Calculated properties

GaYP2 [P3m1] by DFT-PBE (remark: doubtful) => ε(0) 15
zinc selenide (ZnSe) [No. 216], on the lattice of ZnS by DFT-PBEsol => ε(0) 9 [measured: unstrained ZnSe (zincblende, F-43m): static permittivity 9.2]
berlinite-type GaPO4, at 4 GPa by DFT (LDA) => ε(0) 6 [measured: GaPO4 (P3121) at ambient pressure: static permittivity 6.6 (single crystal, along c, 293 K, dielectric measurement at 50 kHz)]
Br1 Cl1 Cs2 [No. 123], +3% biaxial strain in the (001) plane, other dimensions held by DFT-PBEsol => ε(0) 13
perovskite KMgF3 [No. 221], +3% uniaxial strain along [110], other dimensions held by DFT-PBEsol => ε(0) 7 [measured: unstrained KMgF3 (Pm-3m): static permittivity 5.98]
delafossite CuRhO2 [R-3m], +2.25% shear strain between [0001] and [1-100] by DFT-PBEsol (remark: doubtful) => ε(0) 13
strontium zirconium titanium oxide (Sr2ZrTiO6) [No. 87] by DFT-PBEsol => ε(0) 79
potassium mercury oxide (K2HgO2) [No. 139], -1% uniaxial strain along [110] by DFT-PBEsol => ε(0) 6
yttrium gallium aluminum nitride (YGa2Al3N6) [No. 156] by DFT-r2SCAN => ε(0) 11
4H-SiC [P63mc], +1% biaxial strain in the (0001) plane by DFT-PBEsol => ε(0) 11 [measured: unstrained SiC (4H, P63mc): static permittivity 9.66 (300 K)]
calcite-type MgCO3 by DFT-PBE => ε(0) 7 [measured: static permittivity 8.1 (298 K)]
Al2 As1 P1 [No. 160] by DFT (LDA) => ε(0) 11